Simulation summary

With r2SCAN meta-GGA, we obtain for NbMn2Pt9 [P4/mmm] (remark: metallic, and in good metals electrons carry most of the heat) a B/G of 2.47, a longitudinal sound velocity of 4.55 km s⁻¹, a shear sound velocity of 2.33 km s⁻¹, an average sound speed v_avg of 2.61 km s⁻¹, a Debye temperature (ΘD) of 314 K and a minimum lattice thermal conductivity of 0.83 W/(m K).
Calculations on Ca2Cu2Sn3 [Cmcm] with r2SCAN meta-GGA yield a Ca 3d projected DOS at the Fermi level (states/eV per Ca atom) of 0.34, a Cu 3d projected DOS at the Fermi level (states/eV per Cu atom) of 0.12, a Sn 5s projected DOS at the Fermi level (states/eV per Sn atom) of 0.026 and a Sn 5p projected DOS at the Fermi level (states/eV per Sn atom) of 0.44.
With r2SCAN meta-GGA, we obtain for Na7Ga2P5 [P21/m] a conduction-band effective mass of 0.48 m0.
Calculations on V2Ru3Ga [P4/mmm] with r2SCAN meta-GGA yield a net spin moment of 0.12 μB/atom.
Calculations on C10H12ClNO2 [P-1] with r²SCAN+rVV10 yield an elastic tensor component C11 of 16.1 GPa, an elastic tensor component C12 of 9.2 GPa, an elastic tensor component C13 of 7.2 GPa, an elastic tensor component C22 of 17.5 GPa, an elastic tensor component C23 of 5.5 GPa and an elastic tensor component C33 of 35.3 GPa.
With r2SCAN meta-GGA, we obtain for AgAu6Sb [Fmmm] a plasma energy of 5.97 eV, an RMS Fermi velocity of 10.0 ×10⁵ m/s, a ρ·λ of 14.3 ×10⁻¹⁶ Ω m², a lowest Drude plasma frequency of 5.36 eV, a maximum plasma energy ħω_p of 6.39 eV and a resistivity scaling figure of merit ρλ for the best axis of 12.0 ×10⁻¹⁶ Ω m².
With r2SCAN meta-GGA, we obtain for CaPd3Cu2 [P6/mmm] an absolute value of eQV_zz/h at the palladium nucleus of 118 MHz, a max. NQR freq. (Pd) of 32.9 MHz, a main component Vzz of the EFG tensor at Cu of -4.70 ×10²¹ V/m², an EFG asymmetry (Cu) of 0.00, an absolute value of eQV_zz/h at the copper nucleus of 25.0 MHz and a max. NQR freq. (Cu) of 12.5 MHz.
Calculations on GeOF2 [C2/m] with r²SCAN+rVV10 yield an average QTAIM atomic volume of Ge of 7.2 Å^3, an average QTAIM atomic volume of O of 15.9 Å^3 and an average QTAIM atomic volume of F of 14.3 Å^3.
With r2SCAN meta-GGA, we obtain for W3RuIr2 [P4/mmm] a g(EF) of 0.58 per eV per atom.
Calculations on ZrTi6Mo2 [P-3m1] with r2SCAN meta-GGA yield a ħω_p (intraband, unscreened) of 2.91 eV, a smallest eigenvalue of the unscreened plasma frequency tensor of 2.26 eV, a lowest plasmon energy of 9.75 eV, a −Re(ε)/Im(ε) at a wavelength of 633 nm of 0.22, a percentage of solar radiation absorbed by an opaque slab of 37 % and a T_lum (film thickness 10 nm) of 24 %.
Calculations on Bi2GeS4 [Pnma] with r²SCAN+rVV10 shifted to the HSE06 gap yield an a-axis refractive index at 589 nm of 4.44, a nb(589 nm) of 4.37 and a refractive index along the c axis at 589 nm of 4.52.
Calculations on ZnSn(SO4)2 [R-3] with r2SCAN meta-GGA yield a main component Vzz of the EFG tensor at Zn of -1.00 ×10²¹ V/m², an EFG asymmetry (Zn) of 0.00, an absolute value of eQV_zz/h at the zinc nucleus of 2.94 MHz, a max. NQR freq. (Zn) of 0.883 MHz, a main component Vzz of the EFG tensor at Sn of 2.44 ×10²¹ V/m² and an EFG asymmetry (Sn) of 0.00.
Calculations on SrAu4Cd2 [I4/mmm] with r2SCAN meta-GGA yield a plasma energy of 5.18 eV, an RMS Fermi velocity of 9.09 ×10⁵ m/s, a ρ·λ of 18.2 ×10⁻¹⁶ Ω m², a lowest Drude plasma frequency of 4.84 eV, a maximum plasma energy ħω_p of 5.34 eV and a resistivity scaling figure of merit ρλ for the best axis of 16.9 ×10⁻¹⁶ Ω m².
With r2SCAN meta-GGA, we obtain for ordered Ba0.5Sr1.5Mg [P4/mmm] an average QTAIM atomic volume of Ba of 55.8 Å^3, an average QTAIM atomic volume of Sr of 34.8 Å^3 and an average QTAIM atomic volume of Mg of 55.1 Å^3.
Calculations on IrGa2Al [Cmcm] with r2SCAN meta-GGA yield a shortest Ir–Al bond length of 2.52 Å and a nearest-neighbour spacing d(Ga–Ga) of 2.57 Å.
Calculations on CaEu2TaO6 [P21/c] with r2SCAN meta-GGA yield a product of resistivity and electron mean free path along the least favourable axis of 699 ×10⁻¹⁶ Ω m².
With r2SCAN meta-GGA, we obtain for Y3CuGa2Al3 [P-62m] an absolute value of eQV_zz/h at the aluminum nucleus of 2.82 MHz and a max. NQR freq. (Al) of 0.793 MHz.
Calculations on Sr8Sn2Si [C2/m] with r2SCAN meta-GGA yield a bulk modulus B of 23 GPa.
With r2SCAN meta-GGA, we obtain for La2RuZn [P21/m] a g(EF) of 0.76 per eV per atom.
With r²SCAN+rVV10, we obtain for C3H10I3NO3Pb [C2] a theoretical Eg of 2.50 eV.
Calculations on AgRhS2 [P3m1] with r²SCAN shifted to the HSE06 gap yield a theoretical absorption onset relative to the band gap of 0.28 eV, a threshold energy for direct absorption of 10 per micrometer of 1.93 eV, a direct absorption coefficient at 589 nm of 25 per μm and an ideal solar cell efficiency η (thickness L = 0.5 μm, direct absorption) of 21.4 %.
Calculations on La3Pt13B2 [P6/mmm] with r2SCAN meta-GGA yield a product of resistivity and electron mean free path along the least favourable axis of 26.9 ×10⁻¹⁶ Ω m².
Calculations on In6SnBi2 [C2/m] with r²SCAN+rVV10 yield a plasma energy of 5.94 eV, an RMS Fermi velocity of 9.04 ×10⁵ m/s, a ρ·λ of 13.6 ×10⁻¹⁶ Ω m², a lowest Drude plasma frequency of 5.11 eV, a maximum plasma energy ħω_p of 6.41 eV and a resistivity scaling figure of merit ρλ for the best axis of 12.0 ×10⁻¹⁶ Ω m².
With r²SCAN+rVV10, we obtain for TlBeCrTe3 [P21/m] a size of the spin moment per chromium atom with spin-orbit interaction included of 3.19 Bohr magnetons.
Calculations on YSbO3 [R3m] with r2SCAN meta-GGA yield an elastic tensor component C11 of 151 GPa, an elastic tensor component C12 of 93.5 GPa, an elastic tensor component C13 of 43.5 GPa, an elastic tensor component C33 of 66.0 GPa, an elastic tensor component C44 of 19.8 GPa and an elastic tensor component C14 of 1.9 GPa.
Calculations on PtV3O9 [C2/c] with r2SCAN meta-GGA yield an occupation n_5d per Pt atom of 7.6, a centroid of the occupied Pt 5d PDOS (EF = 0) of -4.94 eV, an occupation n_3d per V atom of 3.0, a centroid of the occupied V 3d PDOS (EF = 0) of -5.48 eV, an occupation n_2p per O atom of 4.8 and a centroid of the occupied O 2p PDOS (EF = 0) of -4.93 eV.
Calculations on Ca6CuN [C2/m] with r²SCAN+rVV10 yield an absolute value of eQV_zz/h at the nitrogen nucleus of 0.190 MHz and a max. NQR freq. (N) of 0.179 MHz.
With r2SCAN meta-GGA, we obtain for Ti6Zn2CN [Fm-3m] a slope of ln(magnetic moment) vs. ln(volume) of 1.02 and a bulk modulus of 166 GPa.
With r²SCAN+rVV10, we obtain for C7H13N3 [P-1] an elastic tensor component C45 of 0.2 GPa, an elastic tensor component C46 of -2.2 GPa and an elastic tensor component C56 of 1.3 GPa.
With r2SCAN meta-GGA, we obtain for ScMg2Rh2 [Cmmm] a ħω_p (intraband, unscreened) of 4.76 eV, a smallest eigenvalue of the unscreened plasma frequency tensor of 4.12 eV, a lowest plasmon energy of 10.17 eV, a −Re(ε)/Im(ε) at a wavelength of 633 nm of 0.66, a percentage of solar radiation absorbed by an opaque slab of 38 % and a T_lum (film thickness 10 nm) of 38 %.
Calculations on Sc6MgPd5 [Immm] with r2SCAN meta-GGA yield a Sc 3d projected DOS at the Fermi level (states/eV per Sc atom) of 0.79 and a Pd 4d projected DOS at the Fermi level (states/eV per Pd atom) of 0.19.
With HSE06 hybrid DFT, we obtain for LaScO3 [R-3c] a theoretical Eg of 5.81 eV. In experiments on LaScO3 (Pnma), the band gap is 6.0 eV (onset of optical conductivity).